Calculated properties

- monoclinic bismuth manganite in C2/c, element: Mn: PBEsol+U+V average Hubbard interaction ⟨U⟩ by the linear-response (LR) method 7.51 eV, average intersite interaction V with the ligands from linear-response theory 1.04 eV, fraction of d character at the top of the valence band in PBEsol+U+V 17 %
- orthorhombic lanthanum gallate: DFT (r2SCAN) ΔEf -3.0 eV/atom
- Sr4Cu2Fe2O9 (strontium copper iron oxide) in C2/m: r²SCAN+rVV10 ΔEf -2.2 eV/atom
- CaAlB3 (calcium aluminum boride) in Pnma: DFT (PBE) density 2.58 g/cm^3, E_compound − E_competing phases 215 meV per atom, cohesive energy Ec 4.99 eV/atom, density of states at the Fermi level 0.04 per eV per atom
- Cr3O8 (chromium oxide) in C2/m: r²SCAN+rVV10 ΔEf -1.8 eV/atom
- lithium gallium hydride in Cc: hybrid DFT (HSE06) computed bandgap energy 6.5 eV
- NaCuO (sodium copper oxide) in I4/mmm: hybrid DFT (HSE06) net magnetization 0.0 μB/atom
- SmBi2O4Cl in P4/mmm: DFT (PBE) ΔEf -2.0 eV/atom
- sodium peroxide in Cmce: DFT (PBE) density 2.40 g/cm^3, cohesive energy Ec 3.15 eV/atom [experimental value: Na2O2 (hexagonal, P-62m): density 2.6 g/cm³]
- CsCeCdSe3 (cesium cerium cadmium selenide) in Cmcm: DFT (r2SCAN) ΔEf -1.6 eV/atom
- SrMgTiO4 (strontium magnesium titanium oxide) in C2/m: DFT (r2SCAN) density 4.40 g/cm^3, E_compound − E_competing phases 69 meV per atom, cohesive energy Ec 6.04 eV/atom
- KInBr2 (potassium indium bromide) in Fm-3m: hybrid DFT (HSE06) computed bandgap energy 3.4 eV
- Rh3SeI7 in P3m1: hybrid DFT (HSE06) computed Eg^dir 1.54 eV
- EuBi3O4Br4 in P4mm: r²SCAN+rVV10 ΔEf -1.7 eV/atom
- Mg7Zr2S11 (magnesium zirconium sulfide) in C2/m: hybrid DFT (HSE06) computed bandgap energy 2.4 eV
- Mg3Hf2Nb2S8 in Cm: r²SCAN, on the structure from r²SCAN, of the electrons alone index of refraction computed with r²SCAN 3.503, Δn (r2SCAN) 1.111
- K2CuMnF6 (potassium copper manganese fluoride) in Cmc21: r²SCAN+U ΔEf -2.7 eV/atom
- CoCrO2(OH)2 in Pmc21: r²SCAN+U+rVV10 net magnetization 0.0 μB/atom
- SbAsO3 in P21/c: r²SCAN+D3 ΔEf -1.3 eV/atom
- Cs2CuMnF6 (cesium copper manganese fluoride) in P42/mnm: r²SCAN+U ΔEf -2.7 eV/atom
- Ni3TeO6 in R3: r²SCANh ΔEf -1.4 eV/atom [experimental value: formation enthalpy -1265 kJ/mol (powder, 298 K, transpiration vapour pressure)]
- KLi2Sb in Fm-3m: DFT (PBE) density 3.08 g/cm^3, E_compound − E_competing phases 78 meV per atom, cohesive energy Ec 2.20 eV/atom
- strontium gallium tantalate in C2/m: DFT (r2SCAN) ion-clamped dielectric constant (r²SCAN) 4.17
- GaAlGe2Te2 in R3m, gap: HSE06, wavelength: 808, thickness: 500: r²SCAN with independent particles and HSE06's gap difference in optical absorption threshold between polarizations 0.31 eV, optical absorption coefficient α at 808 nm 0.25 per μm, photovoltaic efficiency limit for an absorber thickness of 500 nm 20.4 %, high-frequency dielectric constant ε∞ in the independent-particle approximation 9.37